When MgSiAs2 (I-42d) is measured, the optical gap is 1.83 eV (at an unstated temperature). PBE+D3 predicts that chalcopyrite magnesium silicon arsenide has a calculated Eg^dir of 1.161 eV.
GGA-PBE gives a (110)-oriented slab of CuAl (roughly 10 angstroms thick) a mean density of states in a window of roughly ±0.2 eV centred on EF of 0.325 states/eV per atom.
PET-OMat-S (machine-learned potential) predicts that C15 LaPt2 has a ΔEf of -1.08 eV atom⁻¹.
HSE06@PBE predicts that a neutral As-on-P antisite in Al3PAs2 (Imm2) (30-atom cell) has a calculated largest gap near EF of 2.147 eV and a calculated energy of the lowest unoccupied state relative to the highest occupied state of 2.147 eV.
PET-OMat-S (machine-learned potential) gives Al6As4SbP (Cm) a volume per atom of 24.1 Å3/atom.
HSE06@PBE gives the tetragonal InGaTe5 (100) surface (I-4, no. 82) (film thickness 11.9 Å) a CBM depth below vacuum of 4.13 eV.
LDA predicts that a 2D slab of monoclinic Hf2ZrNb2S10 (Cm, no. 8) (2-layer slab) has a work function φ of 6.01 eV.
GGA-PBE predicts that the high-pressure rhombohedral KO3Cl (11-20) surface (film thickness 8.6 Å) (remark: doubtful: it includes the strain energy of another functional's geometry) has a surface energy σ of 0.09 J/m2.
HSE06@PBE predicts that a 2D slab of monoclinic YCl3 (yttrium chloride) (C2/m, no. 12) (1 ML) has a CBM depth below vacuum of 2.75 eV.
PBEsol0 gives a neutral H interstitial in Al4As3P (P-43m) (32-atom cell) (remark: doubtful: the moment doesn't fit the electron count, so bands are partly filled on this k-mesh) a calculated largest gap near EF of 1.534 eV, a calculated energy of the lowest unoccupied state relative to the highest occupied state of 0.000 eV, a total spin magnetic moment of the cell of 0.750 Bohr magnetons and a highest spin magnetic moment among all atomic sites of 0.107 Bohr magnetons.
GGA-PBEsol predicts that the B2 TiCo (110) surface (Pm-3m, no. 221) (film thickness 10.5 Å) (remark: doubtful: it includes the strain energy of another functional's geometry) has a surface energy σ of 1.98 J/m2.
r²SCAN gives a neutral Ga vacancy (site 4 of 5) in InGa5As6 (P1) (24-atom cell) an average outward movement of the atoms coordinating the defect site of -0.160 Å and a largest atomic shift in the host crystal of 0.235 Å.
LDA gives a sheet of VSnS4 (remark: doubtful: the average over energy may be far from the value at the Fermi level itself, and can even change the other way) a mean density of states in a window of roughly ±0.4 eV centred on EF of 0.532 states/eV per atom.
GGA-PBEsol gives MnCoB4 (Pmm2) a cell length a of 2.809 Å, a cell parameter along the b axis of 4.337 Å, a c-axis lattice parameter of 3.743 Å, a density of 5.721 g/cc, an average nearest-neighbor distance ⟨dNN⟩ of 1.877 Å and a minimum atomic pair distance r_min of 1.786 Å.
GGA-PBE predicts that Cl substituting for O (next to 4 Be) in Be3CuO4 (Amm2) (1 in 16) has a total spin magnetic moment of the cell of 2.953 Bohr magnetons and a highest spin magnetic moment among all atomic sites of 0.483 Bohr magnetons.
LDA gives the (110) surface plane of cubic LaB6 (lanthanum hexaboride) (Pm-3m, no. 221) (film thickness 5.8 Å) a mean density of states in a window of roughly ±0.2 eV centred on EF of 0.457 states/eV per atom.
In the lab, InAs (F-43m) shows a = 6.058 Å (298 K) and a density of 5.667 g/cm³ (cubic, 300 K). LDA predicts that zinc-blende InAs (F-43m) has a cell length a of 6.028 Å, a density of 5.755 g/cc, an average nearest-neighbor distance ⟨dNN⟩ of 2.610 Å and an avg. distance from As to its 4 NNs of 2.610 Å.
GGA-PBE predicts that tetragonal InGaAl2N4 (I-4, no. 82) has a calculated largest gap near EF of 2.128 eV and a calculated energy of the lowest unoccupied state relative to the highest occupied state of 2.128 eV.
Measurements on CdZn4S5 (alloy, F-43m) find a band gap of 3.25 eV (film, 190 nm, optical absorption). LDA gives a substitutional N impurity at the S site (site 2 of 5) in rhombohedral CdZn4S5 (R3m, no. 160) (with 6.67% nitrogen) a calculated largest gap near EF of 1.522 eV and a calculated energy of the lowest unoccupied state relative to the highest occupied state of 0.000 eV.
LDA predicts that the monoclinic Zn3S2Se (010) surface (Cc, no. 9) (film thickness 17.2 Å) has an average nearest-neighbor distance ⟨dNN⟩ of 2.287 Å, a slab thickness between the outermost nuclei of 15.62 Å and a minimum atomic pair distance r_min of 2.217 Å.
LDA predicts that the orthorhombic TaNbSb2 (100) surface (Imm2, no. 44) (film thickness 5.5 Å) has a DOS at EF of 0.941 states/eV per atom.
PET-MAD-S 1.6+D3(BJ) (machine-learned potential) gives a 2D slab of 1T-tin diselenide (3-layer slab) a cleavage energy of 0.32 J/m2.
GGA-PBEsol predicts that the (100) surface of CoCu2 (I4/mmm) (4.9 Å film) has a work function φ of 4.51 eV.
PET-OMat-S+D3(BJ) (machine-learned potential) predicts that a substitutional P impurity at the S site (site 4 of 7) in monoclinic W4S7Se (Cm, no. 8) (1 out of 14) has a substitutional energy of 1.47 eV.
PBE+D3 predicts that a neutral I-on-Hg antisite in monoclinic MgHgI4 (P2_1/m, no. 11) (pure-element reservoirs, 24-atom supercell) (remark: doubtful: it includes the strain energy of another functional's geometry) has a formation energy E_f of 1.59 eV.
LDA gives the (11-20) surface of Li5TlIn (R3m) (11.4 Å film) an average nearest-neighbor distance ⟨dNN⟩ of 2.686 Å, a slab thickness between the outermost nuclei of 9.379 Å and a minimum atomic pair distance r_min of 2.614 Å.
MACE-MPA-0 (machine-learned potential) predicts that a substitutional Se impurity at the S site (site 4 of 5) in a sheet of Nb2W2MoS10 (1 out of 20) has a substitutional energy of 0.32 eV.
In the lab, undoped MgF2 (P42/mnm) shows an optical gap of 11.8 eV (single crystal). HSE06@PBE gives O substituting for F in rutile MgF2 (P42/mnm) (under -2.4% of biaxial strain in the (001) plane, 12.5% O) a calculated largest gap near EF of 3.984 eV, a calculated energy of the lowest unoccupied state relative to the highest occupied state of 3.865 eV, a total spin magnetic moment of the cell of 1 Bohr magnetons and a highest spin magnetic moment among all atomic sites of 0.510 Bohr magnetons.
When Zr2Rh (I4/mcm) is measured, a = 6.49, c = 5.605 Å (CuAl2 type, reacted at 1130 C). r²SCAN gives tetragonal Zr2Rh (I4/mcm, no. 140) a cell length a of 6.489 Å and a c-axis lattice parameter of 5.664 Å.
MS2 gives trigonal Al3As2Sb (P3m1, no. 156) a calculated largest gap near EF of 1.071 eV and a calculated energy of the lowest unoccupied state relative to the highest occupied state of 1.071 eV.
GGA-PBE predicts that the B2 YRh (110) surface (film thickness 7.2 Å) has a work function φ of 3.66 eV.
r2SCAN+rVV10 gives rhombohedral In4AlP3As2 (R3m, no. 160) a harmonic mean of the directional hole effective masses of 0.160 m_e.